{"formula": "WMo", "sg": "Cmmm", "case": "(010) surface, 8.9 Å film", "xc": "PET-OMat-S (machine-learned potential)", "surface energy σ [J/m²]": 3.0}
{"formula": "HfSSe", "sg": "P21/m", "case": "two-dimensional structure, 2 ML", "xc": "HSEsol", "ionization potential (IP) [eV]": 6.3}
{"formula": "nickel", "sg": "Im-3m", "lab value": "Ni (Fm-3m): band gap = 0 eV (a metal, no gap)", "xc": "r2SCAN meta-GGA", "calculated bandgap energy [eV]": 0.0}
{"formula": "6R-tantalum(IV) selenide", "sg": "R3m", "case": "two-dimensional structure, 2 ML", "xc": "PBE+D3(BJ)", "electronic density of states near the Fermi level (within about 0.2 eV) [states/eV per atom]": 0.687}
{"formula": "PdTiSi2", "sg": "P21/m", "xc": "GGA-PBEsol", "unit-cell parameter a [angstrom]": 4.861, "cell length b [angstrom]": 3.513, "cell length c [angstrom]": 6.890, "lattice parameter β (conventional cell) [°]": 93.34}
{"formula": "Zr4HfN5(001) surface", "sg": "I4/m", "case": "t_film = 9.1 Å", "xc": "vdW-DF-C09", "work function φ [eV]": 2.1}
{"formula": "magnesium germanium nitride", "sg": "P3m1", "case": "-0.5% biaxial strain in the (0001) plane, indexed on the ordered cell", "xc": "GGA-PBE", "unit-cell parameter a [angstrom]": 3.228, "cell length c [angstrom]": 5.422}
{"formula": "BiSbTe3", "sg": "C2/m", "case": "two-dimensional structure, 2 ML", "xc": "DFT-LDA", "E_vac − E_CBM [eV]": 4.4}
{"formula": "Ni2TlS2", "case": "(101) film, about 7 Å thick, with O for the outermost S", "xc": "GGA-PBE", "remark": "doubtful", "work function φ [eV]": 4.1}
{"formula": "lanthanum copper oxyselenide(100) surface", "sg": "P4/nmm", "case": "t_film = 6.1 Å", "xc": "PBE+D3", "E_vac − E_CBM [eV]": 2.3}
{"formula": "Zn4Se2TeS", "sg": "I-42m", "xc": "r2SCAN+rVV10", "mean atomic volume [Å3/atom]": 23}
{"formula": "FeCuSrO3(010) surface", "sg": "Amm2", "case": "t_film = 3.9 Å", "xc": "GGA-PBEsol", "mean nearest-neighbor separation [angstrom]": 1.930, "film thickness (nucleus to nucleus) [angstrom]": 2.510, "shortest interatomic distance [angstrom]": 1.784}